Calculated properties

- BaCa(CO3)2 [P321]: an estimate of Ce³⁺'s light (PBEsol ΔSCF and a learned potential's force constants, scaled to measurement) estimated energy of Ce³⁺'s 5d-4f emission 3.19 eV
- Sr3AlO4F [I4/mcm, no. 140]: an estimate of Ce³⁺'s light (PBEsol ΔSCF and a learned potential's force constants, scaled to measurement) estimated energy of Ce³⁺'s 5d-4f emission 3.13 eV
- BaSi2O2N2 [Pbcn, no. 60]: an estimate of Ce³⁺'s light (r2SCAN+U ΔSCF and a learned potential's force constants, scaled to measurement) estimated energy of Ce³⁺'s 5d-4f emission 3.11 eV
- Ca2SiS4 [P21]: an estimate of Ce³⁺'s light (PBEsol ΔSCF and a learned potential's force constants, scaled to measurement) estimated energy of Ce³⁺'s 5d-4f emission 2.57 eV
- CsYSiS4 [P212121]: an estimate of Ce³⁺'s light (PBEsol ΔSCF and a learned potential's force constants, scaled to measurement) estimated energy of Ce³⁺'s 5d-4f emission 2.67 eV
- RbGdO2 [R-3m, no. 166]: an estimate of Ce³⁺'s light (PBEsol ΔSCF and a learned potential's force constants, scaled to measurement) estimated energy of Ce³⁺'s 5d-4f emission 2.09 eV
- Ca3(BO3)2 [R-3c, no. 167]: an estimate of Ce³⁺'s light (r2SCAN+U ΔSCF and a learned potential's force constants, scaled to measurement) estimated energy of Ce³⁺'s 5d-4f emission 3.22 eV
- Li2SrSiO4 [I-42m]: an estimate of Ce³⁺'s light (r2SCAN+U ΔSCF and a learned potential's force constants, scaled to measurement) estimated energy of Ce³⁺'s 5d-4f emission 3.34 eV
- CaLaAlO4 [Pnma]: an estimate of Ce³⁺'s light (r2SCAN+U ΔSCF and a learned potential's force constants, scaled to measurement) estimated energy of Ce³⁺'s 5d-4f emission 2.75 eV
- BaMg3GeN4 [P-1]: an estimate of Ce³⁺'s light (r2SCAN+U ΔSCF and a learned potential's force constants, scaled to measurement) estimated energy of Ce³⁺'s 5d-4f emission 2.24 eV
- Li8Ca5MgSi4N12 [P2/m, no. 10]: an estimate of Ce³⁺'s light (r2SCAN+U ΔSCF and a learned potential's force constants, scaled to measurement) estimated energy of Ce³⁺'s 5d-4f emission 1.35 eV
- KAcO2 [R-3m, no. 166]: an estimate of Ce³⁺'s light (PBEsol ΔSCF and a learned potential's force constants, scaled to measurement) estimated energy of Ce³⁺'s 5d-4f emission 2.46 eV
- Sr3Al2N4 [Pnna, no. 52]: an estimate of Ce³⁺'s light (PBEsol ΔSCF and a learned potential's force constants, scaled to measurement) estimated energy of Ce³⁺'s 5d-4f emission 2.26 eV
- LiGdSi2N4 [I-4]: an estimate of Ce³⁺'s light (r2SCAN+U ΔSCF and a learned potential's force constants, scaled to measurement) estimated energy of Ce³⁺'s 5d-4f emission 2.67 eV
- Sr3Al3TaSi2O14 [P321, no. 150]: an estimate of Ce³⁺'s light (r2SCAN+U ΔSCF and a learned potential's force constants, scaled to measurement) estimated energy of Ce³⁺'s 5d-4f emission 3.44 eV
- LiBaAl3N4 [P-1, no. 2]: an estimate of Ce³⁺'s light (PBEsol ΔSCF and a learned potential's force constants, scaled to measurement) estimated energy of Ce³⁺'s 5d-4f emission 2.36 eV
- LiSrCaMg2AlN4 [P2/m, no. 10]: an estimate of Ce³⁺'s light (r2SCAN+U ΔSCF and a learned potential's force constants, scaled to measurement) estimated energy of Ce³⁺'s 5d-4f emission 1.41 eV
- Sr2AlSi2O6N [P-42_1m, no. 113]: an estimate of Ce³⁺'s light (PBEsol ΔSCF and a learned potential's force constants, scaled to measurement) estimated energy of Ce³⁺'s 5d-4f emission 3.62 eV
- langasite-type Ca3Al3NbSi2O14: an estimate of Ce³⁺'s light (r2SCAN+U ΔSCF and a learned potential's force constants, scaled to measurement) estimated energy of Ce³⁺'s 5d-4f emission 3.27 eV
- LaYI3Br3 [R3, no. 146]: an estimate of Ce³⁺'s light (PBEsol ΔSCF and a learned potential's force constants, scaled to measurement) estimated energy of Ce³⁺'s 5d-4f emission 3.30 eV
- Sr2Si5N8 [Pmn2_1, no. 31]: an estimate of Ce³⁺'s light (PBEsol ΔSCF and a learned potential's force constants, scaled to measurement) estimated energy of Ce³⁺'s 5d-4f emission 2.57 eV
- Li4BaSrCaSi2N6 [C2, no. 5]: an estimate of Ce³⁺'s light (PBEsol ΔSCF and a learned potential's force constants, scaled to measurement) estimated energy of Ce³⁺'s 5d-4f emission 2.02 eV
- Rb2GdScO4 [Pbcn, no. 60]: an estimate of Ce³⁺'s light (r2SCAN+U ΔSCF and a learned potential's force constants, scaled to measurement) estimated energy of Ce³⁺'s 5d-4f emission 1.82 eV
- La2ZrO5 [Pnma, no. 62]: an estimate of Ce³⁺'s light (PBEsol ΔSCF and a learned potential's force constants, scaled to measurement) estimated energy of Ce³⁺'s 5d-4f emission 1.88 eV